Simulation summary

Within r2SCAN meta-GGA, tetragonal BeZnPb₂As₄ (I4̄) (remark: without scattering by electrons) is found to have an a-axis lattice thermal conductivity at 300 K (r2SCAN, phonon BTE) of 10.28 W/mK, a BTE-calculated b-direction phonon thermal conductivity κph at 300 K in r2SCAN of 10.28 W/mK, a r2SCAN BTE lattice thermal conductivity along c at 300 K of 8.71 W/mK, a Tr(κL)/3 of the isotopically pure material at 300 K (BTE, r2SCAN functional) of 9.84 W/mK and a max. principal κL (300 K, BTE, r2SCAN) of 10.28 W/mK.
Within r2SCAN meta-GGA, tetragonal NbBO₄ (I4₁/amd) is found to have an a-axis lattice thermal conductivity at 300 K (r2SCAN, phonon BTE) of 34.50 W/mK, a BTE-calculated b-direction phonon thermal conductivity κph at 300 K in r2SCAN of 34.50 W/mK, a r2SCAN BTE lattice thermal conductivity along c at 300 K of 46.20 W/mK, a r2SCAN BTE mean free path Λ50 at 50% thermal conductivity accumulation at 300 K of 108.8 nm, a Tr(κL)/3 of the isotopically pure material at 300 K (BTE, r2SCAN functional) of 38.57 W/mK and a fractional four-phonon contribution to the inverse lifetime of heat-carrying phonons at 300 K from Boltzmann transport theory at the r2SCAN level of 2.4 %.
When ZnS (wurtzite, P63mc) is measured, the thermal conductivity is 27 W/(m K) (in the basal plane). When ZnS (zincblende, F-43m) is measured, the thermal conductivity is 26.4 W/(m K) (273 K, natural mineral). Within r2SCAN meta-GGA, 10H-zinc sulphide (P6₃mc) is found to have an a-axis lattice thermal conductivity at 300 K (r2SCAN, phonon BTE) of 30.48 W/mK, a BTE-calculated b-direction phonon thermal conductivity κph at 300 K in r2SCAN of 30.48 W/mK, a r2SCAN BTE lattice thermal conductivity along c at 300 K of 22.71 W/mK, a r2SCAN BTE mean free path Λ50 at 50% thermal conductivity accumulation at 300 K of 313.5 nm, a Tr(κL)/3 of the isotopically pure material at 300 K (BTE, r2SCAN functional) of 30.58 W/mK and a fractional four-phonon contribution to the inverse lifetime of heat-carrying phonons at 300 K from Boltzmann transport theory at the r2SCAN level of 17.4 %.
In the lab, SnO2 (P42/mnm) shows a thermal conductivity of 98 W/(m K) (along c, 300 K). In the lab, SnO2 (rutile, P42/mnm) shows a thermal conductivity of 55 W/(m K) (in the basal plane). Within r2SCAN meta-GGA, columbite-type stannic oxide is found to have an a-axis lattice thermal conductivity at 300 K (r2SCAN, phonon BTE) of 26.93 W/mK, a BTE-calculated b-direction phonon thermal conductivity κph at 300 K in r2SCAN of 24.56 W/mK, a r2SCAN BTE lattice thermal conductivity along c at 300 K of 31.05 W/mK, a r2SCAN BTE mean free path Λ50 at 50% thermal conductivity accumulation at 300 K of 93.8 nm, a Tr(κL)/3 of the isotopically pure material at 300 K (BTE, r2SCAN functional) of 28.58 W/mK and a fractional four-phonon contribution to the inverse lifetime of heat-carrying phonons at 300 K from Boltzmann transport theory at the r2SCAN level of 2.4 %.